Calculated properties

| formula | space group | system | method | computed smallest valence-to-conduction band gap at the same k-point [eV] | experiment |
|---|---|---|---|---|---|
| LiO | Pnma | (010) surface, 9.8 Å film | TASK | 3.819 | bulk LiO (P63/mmc): optical gap = 3.0 eV (powder, 295 K, UV/Vis diffuse reflectance) |